Computed values

compound  space group  method  calculated bandgap energy [eV]  expt.
B1 indium nitride  -  r²SCANh  1.1  InN (phase not stated): band gap 0.7 eV (approximate, revised value)
Cu$_{2}$HgGeTeSe$_{3}$  Cm  hybrid DFT (HSE06)  0.5  -
PbMg$_{17}$Zn$_{18}$Se$_{18}$S$_{18}$  P3m1  r²SCANh  2.5  -
MgAl$_{2}$Po$_{4}$  I$\bar{4}$  hybrid DFT (HSE06)  1.7  -
Ba$_{2}$MgAl$_{7}$  C222  r²SCAN+rVV10  0.0  -
ScInS$_{3}$  P3m1  hybrid DFT (HSE06)  2.4  -
HgCdTeSe  I2$_{1}$2$_{1}$2$_{1}$  hybrid DFT (HSE06)  0.6  -
AgIn$_{5}$O$_{8}$  F$\bar{4}$3m  r²SCAN+rVV10  0.0  -
Cu$_{2}$CrSe$_{4}$  P$\bar{4}$2m  DD-r²SCANH with spin-orbit coupling  0.8  -
MgAl2Se2S2  R-3m  hybrid DFT (HSE06)  3.3  -
Ca$_{2}$VO$_{3}$  C2/m  hybrid DFT (HSE06)  3.5  -
Zr$_{3}$Sb$_{4}$O$_{12}$  Ccc2  hybrid DFT (HSE06)  3.9  -
Lu$_{2}$GeTe  I4$_{1}$/amd  hybrid DFT (HSE06)  0.0  -
lithium zinc thiophosphate (LiZnPS$_{4}$)  I$\bar{4}$  hybrid DFT (HSE06)  3.8  optical gap 3.38 eV (at an unstated temperature)
Co$_{8}$Ni$_{23}$Ru  P4/mmm  DFT (r2SCAN)  0.0  -
Ce$_{5}$Zr$_{3}$O$_{16}$  C222  hybrid DFT (HSE06)  3.6  -
Mg2CdZn2S5  I-4m2  hybrid DFT (HSE06)  3.4  -
Sc3PdAl3Ge2  P-62m  r²SCAN+rVV10  0.0  -
alpha-Zr$_{2}$N$_{2}$S  -  hybrid DFT (HSE06)  1.4  Zr2N2S (P63/mmc): optical gap 2.9 eV (film, nanostructure, 99 nm, ellipsometry)
Ruddlesden-Popper Ba$_{2}$ZrO$_{4}$  I4/mmm  hybrid DFT (HSE06)  4.6  -
Tl2S3  R-3m  hybrid DFT (HSE06)  0.2  -
K2SnTe2  Cmc21  hybrid DFT (HSE06)  1.7  -
Zn$_{4}$BeS$_{5}$  I$\bar{4}$m2  DFT (r2SCAN)  3.1  -
TiSn4O10  P-421m  hybrid DFT (HSE06)  3.2  -